Calculated properties

Mg<sub>3</sub>ZnO<sub>4</sub> (space group Cmmm) (+1% equibiaxial strain in (001)) was studied in rigid-ion Morse (force field), where its cell volume per atom equals 9.5 Å3/atom.
MgPbBeSnTe<sub>4</sub> (space group P2/m) was studied in PET-MAD-S 1.6 (machine-learned potential), where its cell volume per atom equals 27.9 Å3/atom.
Within r2SCAN, Ta<sub>2</sub>Pb<sub>2</sub>CGe<sub>3</sub> (space group Pmm2) is found to have a cell volume per atom of 24.8 Å3/atom.
Within HISS, HfPdGe<sub>2</sub> (space group P4/mmm) is found to have a cell volume per atom of 16.6 Å3/atom.
Within PBEsol, MnPtNi<sub>4</sub> (space group Cmmm) (uniaxial strain ε = -1.5% along [100]) is found to have a cell volume per atom of 11.5 Å3/atom.
TiNbAl4 (space group Amm2) was studied in SevenNet-l3i5 (machine-learned potential), where its cell volume per atom equals 16.1 Å3/atom.
Ba2TiSnSe6 (space group Fm-3m) was studied in MACE-MPA-0 (machine-learned potential), where its cell volume per atom equals 28.5 Å3/atom.
chalcopyrite CuTlSe<sub>2</sub> was studied in PBEsol, where its cell volume per atom equals 25.1 Å3/atom. Experiment gives it a volume of 24.81 Å³/atom (diffraction).
ScCuO2 (space group P-421m) was studied in PBEsol, where its cell volume per atom equals 10.7 Å3/atom. Experimentally, ScCuO2 (P63/mmc) has a volume of 12.79 Å³/atom (250 K, diffraction).
Within optB88-vdW, HfSSe (space group P3m1) (at p = 8 GPa) is found to have a cell volume per atom of 20.6 Å3/atom.
Within LDA, Sr2AlNbO6 (space group Fm-3m) (-0.5% biaxial strain in the (110) plane) is found to have a cell volume per atom of 11.4 Å3/atom.
Within r2SCAN, NbCo<sub>2</sub>Cu (space group Fm-3m) (+1.5% equibiaxial strain in (001)) is found to have a cell volume per atom of 12.3 Å3/atom.